Computed values

Mg₃Zn₂S₂Te₃ (Imm2) by r²SCAN (remark: doubtful) -> harmonic average of the effective mass of holes over crystal directions 0.489 m0
AgNiRhCl₆ (P3̄1m), at the lattice parameters of KNiRhCl₆ by OFR2 -> magnetic moment 0.22 μB per atom
ZrTi2SnS8 (C2/m) by PET-MAD-S 1.6 (machine-learned potential) -> volume per atom 21.9 A^3/atom
C₁₆H₁₀HgN₄S₄ (C2), biaxially strained by -1.6% in the (001) plane by rVV10 -> volume per atom 12.0 A^3/atom; vs lab value: unstrained C16H10HgN4S4 (C2): volume 12.51 Å³/atom (105 K, diffraction)
WMo₂Pt₂ (I4mm) by EAM (force field) (remark: doubtful: it relaxed to a cell whose proportions differ from the given one's by over 8%) -> C44 92.54 GPa, Poisson's ratio (Voigt–Reuss–Hill average) 0.344, polycrystalline longitudinal sound velocity 4.694 km/s, transverse acoustic velocity v_T in polycrystalline form 2.287 km/s, Debye temperature from elastic wave velocities 304.7 K
K5AgO2Te (P4/mmm) by mBJ -> electron effective mass 0.77 m0
LaRuCoSi₂ (I4̄m2) by r²SCAN -> density of states N(E) averaged over approximately E_F ± 0.2 eV 0.506 states/eV per atom
In₆WO₁₂ (R3̄), +1.2% uniaxial strain parallel to [0001] by r²SCAN -> unit-cell parameter a 9.499 Å, unit-cell parameter c 9.080 Å, ρ 7.475 g/cm^3, average nearest-neighbor distance 2.022 Å, shortest In–neighbor distance in the first coordination shell 2.073 Å, maximum first-shell bond length around indium 2.291 Å; vs lab value: unstrained In6WO12 (R-3): a = 9.494, c = 8.952 Å
Ru6HfGe4 (P-6m2) by PBEsol -> density of states N(E) averaged over approximately E_F ± 0.4 eV 0.916 states/eV per atom, G_Hill 78.44 GPa, Young's modulus E in the Hill approximation 211.3 GPa, C11 324.6 GPa, C12 188.4 GPa, C13 186.2 GPa
YWN₃ (C2/c), P = 2.5 GPa by HSE06 -> maximum first-shell bond length around tungsten 1.922 Å, volume strain ε_V -4.065 %
Ca₅Ag₄Al (P4/mmm) by r²SCAN -> volume per atom 25.2 A^3/atom
NpAl₃ (Pm3̄m), +1.5% uniaxial strain parallel to [110] by SCAN+rVV10 (remark: not the ground state) -> magnetic moment 1.05 μB per atom
GeSi₆C (Amm2), -1.5% uniaxial strain parallel to [001] by r²SCAN -> volume per atom 17.6 A^3/atom
Sr₂LuAsO₆ (C2/m), at the lattice parameters of Sr₂LuSbO₆ by revTPSS -> theoretical E_g (direct) 2.782 eV
CrZn₆Ga₆ (C2/m) by MACE-MPA-0 (machine-learned potential) -> volume per atom 16.4 A^3/atom
Mo₄IrPt₂Ni (Amm2) by r²SCAN -> density of states N(E) averaged over approximately E_F ± 0.2 eV 0.911 states/eV per atom
KTlZn₂P₂ (P3̄m1) by HSE06 -> theoretical energy gap 1.10 eV
TlMnF3 (Pm-3m) by PBEsol -> electron effective mass 0.48 m0
FeCo (R3̄m) by PBEsol -> density of states N(E) averaged over approximately E_F ± 0.2 eV 1.393 states/eV per atom, mean Fermi velocity ⟨v_F⟩ 2.612 10⁵ m/s, spin polarization P close to the Fermi level -17.37 %, largest atomic spin magnetic moment 2.255 Bohr magnetons, MAE (positive for easy axis) -0.057 meV atom⁻¹, MAE per unit volume (positive for easy-axis anisotropy) -0.846 MJ/m³; vs lab value: Fe0.5Co0.5 (alloy): magnetic anisotropy constant -0.0068 MJ/m³ (293 K, K1; composition in %); FeCo (ordered CsCl type, Pm-3m): ordered moment 3.05 μB (for Fe, approximate)
SbP₃ (R3) by LAK -> optical transition energy (median) 3.282 eV
Cs₂MgSnSe₄ (I4̄2m) by r2SCAN-L -> electron effective mass 0.41 m0
ZrAgZn (P6̄2m) by LDA -> density of states N(E) averaged over approximately E_F ± 0.2 eV 0.828 states/eV per atom
Al7P6Sb (Cm) by PBEsol -> harmonic average of the effective mass of holes over crystal directions 0.345 m0
InAu₂Sb (P1̄) by TM (remark: doubtful: it includes the strain energy of another functional's geometry) -> relative energy E_rel (reference: Pm ordering) 2.508 meV atom⁻¹
In₅C₃N (P6₃mc), biaxially strained by -0.75% in the (101̄0) plane by r²SCAN -> volume per atom 16.6 A^3/atom
AgC₄N₃ (Ima2), biaxially strained by +1.6% in the (010) plane by rev-vdW-DF2 -> theoretical energy gap 3.39 eV
alpha-TeO₂, (001) in-plane biaxial strain of +3%, no out-of-plane cell relaxation by PBEsol -> strong-absorption edge at α = 10 × 10⁴ cm⁻¹ 3.057 eV, R(589 nm) 21.71 %, real part of the complex refractive index at 589 nm 2.745, optical constant k at λ = 589 nm 0.000, real part of the complex refractive index at 193 nm 1.949, optical constant k at λ = 193 nm 1.590; vs lab value: unstrained TeO2 (P41212): refractive index 2.26 (at 633 nm)
MoP2 (Cmc21) by HISS -> theoretical energy gap 0.00 eV; vs lab value: band gap 0 eV (orthorhombic Cmc21, metallic, no gap)
InGa4Sb2As3 (Imm2) by PET-OMat-S (machine-learned potential) -> incompressibility 50 GPa
C13H6Te12 (P-1) by rVV10 -> theoretical energy gap 0.00 eV
ZrPtSi₃ (P2/m) by PBEsol (remark: without LO-TO splitting) -> highest phonon wavenumber at q = 0 (without LO–TO splitting) 492 cm-1
YInTi₂O₇ (Imma) by PET-OMat-S (machine-learned potential) -> lowest q = 0 optical phonon frequency ν_opt (minus sign if imaginary) -152.6 cm-1